Computed values

PET-OMat-S (machine-learned potential) predicts that tetragonal NbWO4 (P-421m) (remark: doubtful: it relaxed to a cell whose proportions differ from the given one's by over 8%) has a GH of 69.16 GPa, a Hill Young's modulus EH of 185.7 GPa, a single-crystal elastic constant C11 of 244.8 GPa, a single-crystal elastic constant C12 of 176.0 GPa, a single-crystal elastic constant C13 of 160.1 GPa and a single-crystal elastic constant C33 of 285.6 GPa.

PET-OMat-S (machine-learned potential) predicts that monoclinic NiHf3Si4 (Pm) has a GH of 49.51 GPa and a Hill Young's modulus EH of 130.2 GPa.

LDA gives rhombohedral CdSiSeTe2 (R3m) a GH of 13.29 GPa, a Hill Young's modulus EH of 35.59 GPa, a single-crystal elastic constant C11 of 78.22 GPa, a single-crystal elastic constant C12 of 45.85 GPa, a single-crystal elastic constant C13 of 19.20 GPa and a single-crystal elastic constant C33 of 39.65 GPa.

GGA-PBEsol gives wurtzite aluminum phosphide (P63mc) a GH of 44.31 GPa, a Hill Young's modulus EH of 113.6 GPa, a single-crystal elastic constant C11 of 152.3 GPa, a single-crystal elastic constant C12 of 61.01 GPa and a single-crystal elastic constant C13 of 45.70 GPa.

PET-MAD-S 1.6 (machine-learned potential) gives SnMgSeTe (P3m1) a GH of 5.23 GPa, a Hill Young's modulus EH of 14.85 GPa, a single-crystal elastic constant C11 of 49.36 GPa, a single-crystal elastic constant C12 of 47.32 GPa, a single-crystal elastic constant C13 of 16.34 GPa and a single-crystal elastic constant C33 of 34.45 GPa.

GGA-PBE gives cassiterite (tin dioxide) a GH of 79.79 GPa, a Hill Young's modulus EH of 203.9 GPa, a single-crystal elastic constant C11 of 186.9 GPa, a single-crystal elastic constant C12 of 127.2 GPa and a single-crystal elastic constant C13 of 109.5 GPa. As measured, it has a shear modulus of 98 GPa (polycrystal, ultrasonic), a Young's modulus of 263 GPa (298 K), a C11 of 261.7 GPa (cassiterite (rutile structure), 298 K), a C12 of 177.2 GPa (cassiterite (rutile structure), 298 K) and a C13 of 155.5 GPa (cassiterite (rutile structure), 298 K).

SevenNet-0 (machine-learned potential) gives rhombohedral AlScGaInSe6 (R3) a GH of 15.28 GPa, a Hill Young's modulus EH of 42.23 GPa, a single-crystal elastic constant C11 of 90.08 GPa, a single-crystal elastic constant C12 of 60.66 GPa, a single-crystal elastic constant C13 of 40.79 GPa and a single-crystal elastic constant C33 of 78.55 GPa.

SevenNet-0 (machine-learned potential) predicts that hexagonal Co3Ti3Ge2Si (P-6) has a GH of 49.04 GPa, a Hill Young's modulus EH of 134.2 GPa, a single-crystal elastic constant C11 of 215.2 GPa, a single-crystal elastic constant C12 of 130.2 GPa, a single-crystal elastic constant C13 of 152.1 GPa and a single-crystal elastic constant C33 of 241.7 GPa.